First-principles data

Crystal & Symmetry & Functional & E$_{f}$ [eV/atom] & experimental value \\
\hline
Mn3Fe2Pt3 & R-3m & DFT-r2SCAN & -0.26 & - \\
Nb2MnAl5 & P4/nmm & DFT-r2SCAN & -0.38 & - \\
Rb2SiP2 & Ibam & LAK & -0.61 & - \\
AlN & Pa-3 & DFT-r2SCAN & -1.17 & AlN (P63mc): formation enthalpy -76.1 kcal/mol (298 K, dissociation pressure) \\
BaTeO$_{6}$S & P2$_{1}$/c & DFT-r2SCAN & -1.96 & - \\
Li(CF4)2(PF6) & R3 & r²SCAN+rVV10 & -2.42 & - \\
Nd2ZnIrO6 & P21/c & DFT-r2SCAN & -2.44 & - \\
VFeMnO$_{5}$ & Pnma & r²SCAN+U & -2.08 & - \\
Nb$_{18}$CaO$_{45}$ & C2/m & DFT-r2SCAN & -2.88 & - \\
rhodium(III) sulfide & R$\bar{3}$c & r²SCAN+rVV10 & -0.64 & Rh2S3 (Pbcn): formation enthalpy -260 kJ/mol (298 K, thermochemical tables) \\
Ga$_{6}$B & P$\bar{1}$ & DFT-r2SCAN & 0.08 & - \\
NbBiSrO$_{5}$ & P2$_{1}$/c & DFT-r2SCAN & -2.59 & - \\